Simulation summary

Compound  Space group  System  Theory  Remark  Result  experimental value
MoCr₂Ge₆  C222  (001) facet, thickness t = 6.7 Å  PBEsol0  doubtful  computed band gap 0.00 eV  -
PtAs₂  Pa3̄  Co atom occupying a Pt lattice site, 1/8 substitution  PET-OMat-S (machine-learned potential)  -  substitution energy 0.92 eV  -
Y₂SiGeO₇  Cm  -  MACE-MPA-0+D3(BJ) (machine-learned potential)  -  elastic Debye temperature 473.4 K  -
B₂NP  P3m1  neutral P antisite on the N site, 36-atom supercell, elemental reference states  DFT-LDA  doubtful: it includes the strain energy of another functional's geometry  defect formation energy 0.49 eV  -
ordered W₀.₅Mo₀.₅S₀.₅Se₁.₅  Pmn2₁  nanosheet, 2 monolayers  DFT-LDA  doubtful  mean electron mass 0.74 m_e  -
ordered Ta₀.₅Nb₀.₅As₀.₅P₀.₅  Imm2  (010) facet, thickness t = 5.1 Å  rev-vdW-DF2  -  density of states within about 0.2 eV of the Fermi level 0.976 states/eV per atom  -
wurtzite GaP  -  Cd atom occupying a Ga lattice site, 25% Cd substitution  rSCAN  -  computed widest gap near the Fermi level 1.087 eV; computed gap between filled and empty levels 0.000 eV  GaP (P63mc): band gap 2.19 eV (nanostructure, film, 10 K, photoluminescence excitation)
ordered AlAs₀.₅Sb₀.₅  P4̄m2  Sn atom occupying an Al lattice site, 1/16 substitution  DFT (PBEsol)  -  computed widest gap near the Fermi level 0.396 eV; computed gap between filled and empty levels 0.000 eV  -
Ta₂O₅  Cmmm  (010) facet, thickness t = 13.1 Å  BLYP  -  electron affinity 4.27 eV  Ta2O5 (phase not stated): electron affinity 3.3 eV
Nb3N5  Cmcm  -  PW91  -  computed band gap 0.71 eV  -
ordered Zr₀.₅Ti₀.₅GeSi  C2  -  DFT (PBE)  doubtful: it includes the strain energy of another functional's geometry  energy of formation -0.47 eV/atom  -
ordered AlTe₀.₂₅Se₀.₃₇₅S₀.₃₇₅  P3m1  -  PBE+D3(BJ)  -  volume 24.7 Å³/atom  -
CrB-type VB  Cmcm  (001) facet, thickness t = 4.5 Å  DFT (PBE)  -  mean distance to the nearest neighbour 1.970 Å; distance between the film's outermost nuclei 2.868 Å; shortest distance between two atoms 1.751 Å  -
Ta2N  I41/amd  (110) surface, 6.2 Å film  optB86b-vdW  -  density of states within about 0.2 eV of the Fermi level 0.840 states/eV per atom  -
ordered AlSe₀.₇₅S₀.₂₅  P3m1  Zn atom occupying an Al lattice site (site 2 of 4), 1/16 substitution  r²SCAN+D3(BJ)-ATM  doubtful: the moment doesn't fit the electron count, so bands are partly filled on this k-mesh  net spin moment of the cell 0.556 μB; largest spin moment on one atom 0.026 μB  -
PtNi₃Si₄  R3  -  DFT (PBEsol)  -  density of states within about 0.4 eV of the Fermi level 0.401 states/eV per atom  -
ordered Hf₀.₅Zr₀.₅O₂  Pc  (010) facet, thickness t = 5.2 Å  DFT (PBEsol)  doubtful: the cells may differ in a second way, such as a distortion that only some of them made, so their differences needn't come from the stated change  surface energy 1.32 J/m2  -
FeNi₃B₄  Pm  Co atom occupying a Fe lattice site, 1/4 substitution  DFT (PBEsol)  -  density of states within about 0.4 eV of the Fermi level 0.415 states/eV per atom; spin polarisation near the Fermi level -3.21 %; net spin moment of the cell 0.913 μB; largest spin moment on one atom 0.535 μB  -
ordered Al₀.₁₂₅In₀.₁₂₅Ga₀.₇₅N  Cm  -  PET-MAD-S 1.6+D3(BJ) (machine-learned potential)  -  volume 11.6 Å³/atom  -
Be3ZnSTe3  R3m  -  PBEsol+D3(BJ)+U  -  volume 20.5 Å³/atom  -
GeSi₄C  P3m1  -  DFT (PBE)  -  computed band gap 0.00 eV  -
NaCrSe₂  R3̄m  -  DFT-LDA  -  computed widest gap near the Fermi level 0.648 eV; computed gap between filled and empty levels 0.648 eV  -
ordered Sn₀.₇₅Ge₀.₂₅S₂  P2/m  -  r²SCAN+D3(BJ)  doubtful  hole mass (harmonic mean over directions) 1.329 m_e  -
LiAg₃Cl₄  C2/m  (100) facet, thickness t = 12.8 Å  MS2  -  ionization energy 6.19 eV  -
rocksalt NaBr  -  (110) facet, thickness t = 8.4 Å  HSE06@PBE  -  computed smallest direct gap 4.825 eV  bulk NaBr (NaCl structure, Fm-3m): band gap 7.5 eV
gamma-TiAl  P4/mmm  -  optB88-vdW  -  density of states within about 0.4 eV of the Fermi level 0.849 states/eV per atom  -
ordered In₀.₇₅Ga₀.₂₅P₀.₂₅As₀.₇₅  R3m  neutral As antisite on the Ga site, 32-atom supercell, elemental reference states  DFT (PBEsol)  -  defect formation energy 1.49 eV  -
VSnSSe₃  Cm  -  PBE+D3(BJ)  -  mean spacing of the layers 5.659 Å  -
β-PbO  Pbcm  nanosheet, 2 monolayers  GLLB-SC  doubtful: the result may have an error that comes from the set-up or the analysis  mean electron mass 0.43 m_e  -
In2TeSe  R3m  sheet, 2 layers  HSE06@PBE  doubtful  electron affinity 4.09 eV  -
HfNbTe₄  P2/m  -  DFT-LDA  -  density of states within about 0.4 eV of the Fermi level 0.562 states/eV per atom  -
In2AlN3  Cmc21  neutral In vacancy (site 2 of 2), 24-atom cell  DFT (PBEsol)  -  mean outward shift of the defect site's first shell of neighbours 0.187 Å; largest shift of a host atom 0.209 Å  -